DFT results

Task: estimate the LDA result for rock salt InP (Fm-3m) (remark: without LO-TO splitting).
Answer: highest Γ-point phonon frequency 179 cm^-1
In the lab, InP (zinc blende (B3), F-43m) shows a highest zone-centre phonon of 306.9 cm⁻¹ (confocal micro-Raman).

Task: estimate the PET-MAD-S 1.6 (machine-learned potential) result for Al2Ga3N3As2 (R3m) (remark: doubtful: it includes the strain energy of another functional's geometry).
Answer: ΔHf -0.22 eV/atom